Computed values

## TiP4 (C2/m, #12)
r²SCAN results
average volume per atom: 17.0 A^3/atom

## Al4PAs2Sb (R3m), at 6 GPa
r²SCAN results
average volume per atom: 22.2 A^3/atom

## ZnIn2Se4 (P-42m, #111), (001) plane strained biaxially by -1%
PET-OMat-S (machine-learned potential) results
average volume per atom: 28.1 A^3/atom
expt.: unstrained ZnIn2Se4 (I-4): volume = 26.60 Å³/atom (diffraction)

## Ga2AlN2P (Imm2, #44), (100) plane strained biaxially by +1.5%
HSE06 results
average volume per atom: 14.0 A^3/atom

## VWB4 (Immm)
PET-OMat-S (machine-learned potential) results
average volume per atom: 8.4 A^3/atom

## ZrSe2 (R-3m, #166), pressurized to 2 GPa
CHGNet 0.3.0+D3(BJ) (machine-learned potential) results
average volume per atom: 23.6 A^3/atom

## W2IrRh (P4/mmm, #123)
MS-PBEl results
average volume per atom: 14.6 A^3/atom

## Rb2AuCuSe2 (C2/m, #12), uniaxially strained by -1% along [001]
r²SCAN results
average volume per atom: 34.2 A^3/atom

## triclinic CuWO4
HISS results
remark: not the ground state
average volume per atom: 11.1 A^3/atom
expt.: volume = 11.10 Å³/atom (diffraction)

## TaTiSiC3 (P3m1, #156)
PET-OMat-S (machine-learned potential) results
average volume per atom: 12.7 A^3/atom

## Mo2GaC (C2/m)
HSE06 results
average volume per atom: 13.4 A^3/atom

## TiNb3B4 (Pmm2, #25)
HSE06 results
average volume per atom: 11.1 A^3/atom

## Al3PAs2 (I-4m2, #119), (001) plane strained biaxially by +1%
TPSS results
average volume per atom: 22.6 A^3/atom

## KScPo2 (P63/mmc)
GGA-PBEsol results
average volume per atom: 33.9 A^3/atom

## Pb2AlNbO6 (Fm-3m)
WC results
average volume per atom: 12.0 A^3/atom

## Hf2B (R-3m, #166)
GGA-PBEsol results
average volume per atom: 15.8 A^3/atom

## Mo3AlNi2 (P3m1)
HISS results
average volume per atom: 13.7 A^3/atom

## RaPdO3 (P63mc, #186)
r2SCAN+D3(BJ) results
average volume per atom: 15.6 A^3/atom

## CaZrIr2 (P4/mmm, #123), (001) plane strained biaxially by -1.5%
HSE06 results
average volume per atom: 18.3 A^3/atom

## MgLa2Hg3 (P4/mmm, #123)
HSEsol results
average volume per atom: 25.4 A^3/atom

## KAuSe2 (P4/mbm, #127), (100) plane strained biaxially by -1%
BEEF-vdW results
average volume per atom: 29.3 A^3/atom
expt.: unstrained KAuSe2 (P4/mbm): volume = 27.16 Å³/atom (diffraction)

## Cd3HgS3Se (Pm, #6)
GGA-PBEsol results
average volume per atom: 25.7 A^3/atom

## BaAuCd3 (I4mm, #107)
GGA-PBEsol results
average volume per atom: 26.0 A^3/atom

## In3Al3P2Sb4 (P3m1, #156)
HSE06 results
average volume per atom: 28.9 A^3/atom